Calculated properties

Calculations on Co$_{2}$Si (space group No. 194) (under an applied pressure of 4 GPa) with DFT (PBEsol) yield a change in volume of -1.498 %. Calculations on ordered HgGaSe$_{1.5}$Te$_{0.5}$ (space group No. 156) with PBE+D3(BJ) yield a density of 6.960 g/cm³, a mean distance to the nearest neighbour of 2.596 Å, a lattice constant a of 4.013 Å, a lattice constant c of 15.48 Å and a mean distance from the Hg site to its 4 nearest neighbours of 2.636 Å. With MACE-MPA-0 (machine-learned potential), we obtain for S$_{7}$Sc$_{2}$Ti$_{2}$ (space group No. 12) a volume of 24.0 Å³ per atom. With revTPSS, we obtain for O$_{2}$V(R) (under uniaxial strain of +2% in the [100] direction) a density of states within about 0.2 eV of the Fermi level of 0.449 states/eV per atom, a spin polarisation near the Fermi level of 98.97 % and a largest spin moment on one atom of 1.037 μB. Calculations on NbO$_{8}$ScSr$_{4}$ (space group No. 12) with DFT (PBE) (remark: doubtful) yield a hole mass (harmonic mean over directions) of 1.822 m_e. Calculations on ordered Mg$_{0.5}$Zn$_{0.5}$SiO$_{3}$ (space group No. 146) with PET-OMAD-S (machine-learned potential) yield a shear modulus (Hill average) of 101.4 GPa, a Young's modulus (Hill average) of 259.5 GPa, an elastic constant C11 of 423.3 GPa, an elastic constant C12 of 149.1 GPa, an elastic constant C13 of 84.28 GPa and an elastic constant C33 of 320.6 GPa. With DFT (PBE), we obtain for cubic perovskite BRh$_{3}$Y (under biaxial strain of +1.5% in the (110) plane) a density of states within about 0.2 eV of the Fermi level of 0.750 states/eV per atom, an energy relative to the unstrained cell of 6.324 meV/atom and a mean in-plane stress, positive in tension of 4.397 GPa. With DFT (PBEsol), we obtain for GeSi3O8 (space group P321) (+2% biaxial strain in the (0001) plane, other dimensions held) (remark: doubtful) a longest distance from O to its first shell of neighbours of 1.757 Å. With DFT (PBEsol), we obtain for simple cubic Sn a density of 7.058 g/cm³, a mean distance to the nearest neighbour of 3.034 Å, a lattice constant a of 3.034 Å and a mean distance from the Sn site to its 6 nearest neighbours of 3.034 Å. Experiment gives Sn (white tin, I41/amd) a density of 7.3 g/cm³ (293 K). Calculations on HfMgO$_{6}$PbTi (space group No. 216) with AM05 yield a lowest optical phonon at the zone centre (negative if imaginary) of -254.2 cm⁻¹. With DFT (PBE), we obtain for Li2TaNbO6 (space group R-3) (-2.4% uniaxial strain along [0001]) a calculated band gap of 2.90 eV. With PBEsol+SOC, we obtain for B2 HgLa a calculated band gap of 0.00 eV. With DFT (r2SCAN), we obtain for KBiHf2O6 (space group Fm-3m) (remark: doubtful: it includes the strain energy of another functional's geometry) an energy relative to the Amm2 structure of 165.2 meV/atom. Calculations on ordered In$_{0.4}$Ga$_{0.6}$As (space group No. 160) (cell parameters taken from In$_{2}$Ga$_{3}$Sb$_{5}$) with DFT (r2SCAN) yield a mean distance to the nearest neighbour of 2.684 Å and a mean distance from the As site to its 4 nearest neighbours of 2.733 Å. Calculations on wurtzite CdO (under biaxial strain of -1% in the (0001) plane) with DFT (PBEsol) yield a mean in-plane stress, positive in tension of -0.905 GPa. With WC, we obtain for Pb2HfTiO6 (space group P4/mmm) (at 8 GPa) a volume of 12.6 Å³ per atom. With DFT (PBEsol), we obtain for F$_{4}$LiV (space group No. 109) (+3.6% biaxial strain parallel to (100), zero out-of-plane strain) a mean distance to the nearest neighbour of 1.933 Å, a shortest distance from F to its first shell of neighbours of 1.891 Å and a longest distance from F to its first shell of neighbours of 2.420 Å. Calculations on ordered NiGe$_{0.5}$Si$_{0.5}$ (space group No. 26) with DFT (r2SCAN) yield a density of states within about 0.2 eV of the Fermi level of 0.256 states/eV per atom. With DFT (PBEsol), we obtain for As$_{2}$MgO$_{7}$Zn (space group No. 12) (C2-ordered, unlike-pair fraction 67%) (remark: doubtful: the cells may differ in a second way, such as a distortion that only some of them made, so their differences needn't come from the stated change) a calculated band gap of 2.35 eV. With DFT (PBEsol), we obtain for cubic perovskite CsGeI$_{3}$ a density of 4.810 g/cm³, a mean distance to the nearest neighbour of 3.179 Å, a lattice constant a of 5.871 Å and a mean distance from the Ge site to its 6 nearest neighbours of 2.936 Å. In the lab, it shows a = 6.05 Å (cubic perovskite, 573 K). Calculations on Ru$_{2}$TaTi (space group No. 225) with DFT-LDA (remark: without LO-TO splitting) yield a highest zone-center phonon of 217 cm⁻¹. Calculations on an isolated sheet of GeSb$_{2}$SeTe$_{3}$ with GLLB-SC yield a calculated band gap of 1.22 eV. With hybrid DFT (HSE06), we obtain for Al$_{2}$CO (space group No. 187) a calculated smallest direct gap of 3.168 eV. Calculations on Mg$_{2}$N$_{2}$Sr (space group No. 99) (under uniaxial strain of -0.5% in the [100] direction) with DFT (PBEsol) yield a hole mass (harmonic mean over directions) of 1.151 m_e, an energy relative to the unstrained cell of 0.234 meV/atom and a uniaxial stress, positive in tension of -0.863 GPa. Calculations on Fe$_{2}$GeO$_{4}$ (space group No. 227) (antiferromagnetic order between adjacent (001) planes) with LDA+U yield a largest spin moment on one atom of 3.573 μB. Measurements on Fe2GeO4 (Fd-3m) find an ordered moment of 4.05 μB (for Fe, 1.8 K, neutron powder diffraction). With DFT (r2SCAN), we obtain for ordered Sn$_{0.2}$Si$_{0.8}$C (space group No. 119) (remark: without LO-TO splitting) a highest zone-center phonon of 896 cm⁻¹. With DFT (PBEsol), we obtain for NbRu$_{2}$Ti (space group No. 123) (under biaxial strain of +1% in the (001) plane) a strain normal to the (001) plane of -1.200 %. With AM05, we obtain for AlB2-type B$_{2}$Ti (space group No. 191) (shear strain of +1.12% between the [0001] and [1-100] directions) a density of states within about 0.2 eV of the Fermi level of 0.129 states/eV per atom. With LAK, we obtain for RbNiF3 (space group Pm-3m) a formation energy of -2.86 eV per atom. With DFT (r2SCAN), we obtain for Cd5SSe4 (space group Immm) a density of 6.701 g/cm³, a mean distance to the nearest neighbour of 2.800 Å, a lattice constant a of 3.992 Å, a lattice constant b of 5.653 Å, a lattice constant c of 19.98 Å and a mean distance from the Cd site to its 6 nearest neighbours of 2.826 Å. With MACE-MPA-0 (machine-learned potential), we obtain for Sn2GeSiO8 (space group Pmmm) (+1.6% uniaxial strain along [100], other dimensions held) an energy relative to the unstrained cell of 3.413 meV/atom and a uniaxial stress, positive in tension of 6.207 GPa. Calculations on CNb (space group No. 194) with DFT-LDA yield a lowest optical phonon at the zone centre (negative if imaginary) of 244.5 cm⁻¹.